Calculated properties

* face-centered cubic Cu: PBE+D3(BJ) bulk modulus K 163 GPa [experiment: bulk modulus 140 GPa (cold-drawn)]
* Ag₂Bi in P6/mmm: PBE frequency of the lowest Γ-point optical mode (negative values denote imaginary frequencies) 21.20 1/cm
* Ni3Fe in R-3m: PBE DOS within ~0.2 eV of EF 1.163 states/eV per atom, Fermi velocity averaged over the Fermi surface 2.777 10⁵ m/s, spin polarisation of the electronic states near the Fermi level -68.80 %, maximum local spin moment 2.465 Bohr magnetons [experiment: Ni3Fe (Pm-3m): ordered moment 2.97 μB (for Fe, neutron diffraction)]
* Ba₂LaSbO₆ in R3̄, biaxially strained by -1% in the (0001) plane: PET-OMat-S (machine-learned potential) frequency of the lowest Γ-point optical mode (negative values denote imaginary frequencies) -40.15 1/cm
* Al₂NP in R3m, strained +1.12% in shear between [0001] and [11̄00]: MACE-MPA-0+D3(BJ) (machine-learned potential) (remark: without LO-TO splitting) highest-frequency Γ mode without LO–TO splitting 654 1/cm
* Mn2NH in R-3m, on the lattice of Mn2NF: PBE calculated VBM–CBM gap 0.00 eV
* CdPbO2 in P4mm: optB86b-vdW (remark: doubtful: it includes the strain energy of another functional's geometry) formation enthalpy -1.03 eV per atom
* AlB₇P₈ in Imm2: PBE+D3(BJ) maximum first-shell bond length around aluminum 2.069 angstrom
* Zr₂Pt₂Te₃Se₅, two-dimensional crystal: PBE ⟨dNN⟩ 2.616 angstrom, out-of-plane distance between the outermost atoms 3.735 angstrom, a 7.632 angstrom, b 12.64 angstrom, mean Pt-site bond distance (CN = 6) 2.629 angstrom
* HgPCl in R3m: PBE+D4 (remark: doubtful: it includes the strain energy of another functional's geometry) formation enthalpy -0.13 eV per atom
* wurtzite CdTe in P6₃mc, +1% uniaxial deformation along [11̄00]: LDA cell volume per atom 33.7 Å³/atom [experiment: unstrained CdTe (F-43m): volume 34.01 Å³/atom (diffraction)]
* ZnSiO₃ in R32: rigid-ion Morse (force field) (remark: without LO-TO splitting) highest-frequency Γ mode without LO–TO splitting 920 1/cm